First-principles data

- ZnIn3AsSe4 [P1]: PBEsol theoretical band-gap energy 0.74 eV
- triclinic Ta8MnMo [P-1, #2]: PBEsol theoretical band-gap energy 0.00 eV
- hexagonal ordered CsAgSe0.5Te0.5 [P-6m2, #187], with the lattice vectors of Rb2Ag2SeTe: HSE06 theoretical band-gap energy 1.09 eV
- monoclinic Fe9Ge [C2/m, #12]: HSE06 theoretical band-gap energy 0.00 eV
- monoclinic Cs2Te5 [C2/m, #12]: HSE06 theoretical band-gap energy 1.16 eV
- tetragonal NbWRu6Si4 [I4/mmm, #139], under 2 GPa: HISS theoretical band-gap energy 0.00 eV
- trigonal Ga3PSb2 [P3m1, #156], under 0.5 GPa: HSE06 theoretical band-gap energy 0.00 eV
- orthorhombic ordered Rb0.5K0.5AuSe0.5S0.5 [Amm2, #38], +0.5% equibiaxial strain in (001): TPSSh theoretical band-gap energy 2.66 eV
- ZrAlB4 [Pmma], 2 + 2 superlattice: HSE06 theoretical band-gap energy 0.00 eV
- monoclinic ordered Ba2Mg0.5Zn1.5Al [Cm, #8]: LDA theoretical band-gap energy 0.00 eV
- monoclinic YScSeS [Cm, #8]: HSE06 theoretical band-gap energy 0.00 eV
- hexagonal boron nitride [P-6m2, #187]: DD-RSH-CAM theoretical band-gap energy 6.92 eV; vs experiment: optical gap 6.04 eV (deep-UV cryogenic micro-photoluminescence of the exciton)
- monoclinic Cd2HgSeTe2 [Cm, #8], +2.25% shear, axes [001] and [010]: LAK theoretical band-gap energy 0.58 eV
- In5P4Sb [Imm2], -3.6% biaxial strain in the (100) plane, other dimensions held: OFR2 theoretical band-gap energy 0.62 eV
- tetragonal KLi2SbSe4 [I-42m, #121]: DD-PBE0 theoretical band-gap energy 2.66 eV
- tetragonal SrCoSi [P4/nmm, #129]: HSE06 theoretical band-gap energy 0.00 eV